K2NbF4 in I4/mmm | DFT-HSE06 (remark: doubtful: it relaxed to a cell whose proportions differ from the given one's by over 8%) | calculated E_gap 0.0 eV
MgTe (magnesium telluride) in R-3m, rhombohedral | vdW-DF | calculated E_gap 2.4 eV; vs lab value: MgTe (phase not stated): band gap = 3.49 eV
CaAg2SnTe4 in I-42m, tetragonal | MS0 | calculated E_gap 0.8 eV
SrMgAuGa in R3m, rhombohedral | DFT-HSE06 | calculated E_gap 0.0 eV
Zn4Si in Im-3m, cubic | DFT-r2SCAN | calculated E_gap 0.0 eV
ZrTiAg in I4mm, +1% uniaxial strain along [100] | DFT-HSE06 | calculated E_gap 0.0 eV
LaCuZn2Al in Imm2, orthorhombic | AM05 | calculated E_gap 0.0 eV
D03 Mn3Ga in Fm-3m, cubic | HSE12s (remark: not the ground state) | calculated E_gap 0.0 eV; vs lab value: Mn3Ga (tetragonal DO22, I4/mmm): band gap = 0 eV (a metal, no gap)
TaTiC in Pmmn, orthorhombic, on the lattice of ZrTiC | DFT-HSE06 | calculated E_gap 0.0 eV
LaNi2In2B in P4/mmm | DFT-HSE06 | calculated E_gap 0.0 eV
LiRbHgTe in F-43m, cubic | B3LYP | calculated E_gap 2.4 eV
MnSe2 (manganese diselenide) in P-3m1, trigonal, on the lattice of MnS2 | PBEsol+DMFT | calculated E_gap 0.0 eV
ordered KTa0.5Nb0.5O3 in Imm2, orthorhombic, -2% biaxial strain in the (010) plane | DD-r2SCANH+SOC (remark: doubtful: the cell's symmetry or starting geometry may have kept it from a lower structure) | calculated E_gap 3.7 eV; vs lab value: unstrained KTa0.5Nb0.5O3 (alloy): band gap = 3.6 eV
LiZrRhGe in F-43m, cubic | DFT-HSE06 | calculated E_gap 2.1 eV
LaTi2Ir2 in I4/mmm, tetragonal | DFT (LDA) | calculated E_gap 0.0 eV
Na2PdC2 in P-3m1, trigonal, -3.6% uniaxial strain along [0001] | HSE12s | calculated E_gap 1.5 eV; vs lab value: unstrained Na2PdC2 (P-3m1): smallest direct gap = 2.09 eV (powder, diffuse reflectance)
SrIrNiP2 in I-4m2, tetragonal | DFT-HSE06 | calculated E_gap 0.0 eV
PtIn2 in Fm-3m, +2.4% biaxial strain in the (111) plane, other dimensions held | DFT (LDA) | calculated E_gap 0.0 eV
BaPbW2O8 in I-4m2, tetragonal | DFT-HSE06 | calculated E_gap 5.7 eV
L12 AuNi3 | DFT-r2SCAN | calculated E_gap 0.0 eV
WMo2S5Te in P3m1, -0.5% biaxial strain in the (0001) plane | HSE06+D3(BJ) | calculated E_gap 0.5 eV
CsPbCl3 (caesium lead chloride) in R-3c, rhombohedral | DFT-HSE06 | calculated E_gap 3.1 eV
AsOF in Pna21, orthorhombic, +1% uniaxial strain along [001] | r2SCAN50 | calculated E_gap 8.3 eV
Sn5SiO12 in Cm, monoclinic | GW (G0W0@r2SCAN) | calculated E_gap 3.7 eV
LiAgSe in P63/mmc, hexagonal | DFT-HSE06 | calculated E_gap 0.7 eV
Ti2Ru2CN in Imm2 | DFT-HSE06 | calculated E_gap 0.0 eV
Cs2SrMgBi2 in P-4m2, tetragonal | DFT-HSE06 | calculated E_gap 1.1 eV
In2Ga3Ge in Pm, monoclinic | TM | calculated E_gap 0.0 eV
CuNiO2 in C2/m | DFT (LDA) | calculated E_gap 0.0 eV; vs lab value: CuNiO2 (phase not stated): band gap = 2.4 eV (sol-gel film, grain size 115 nm)
SrPb2O2I2 in C2/m, monoclinic | DFT-HSE06 | calculated E_gap 3.3 eV
Sc5GaN6 in Pmmm, orthorhombic, on the lattice of Sc5InN6 | DFT-HSE06 | calculated E_gap 1.4 eV
NbRuZn in P63/mmc, hexagonal | DFT (LDA) | calculated E_gap 0.0 eV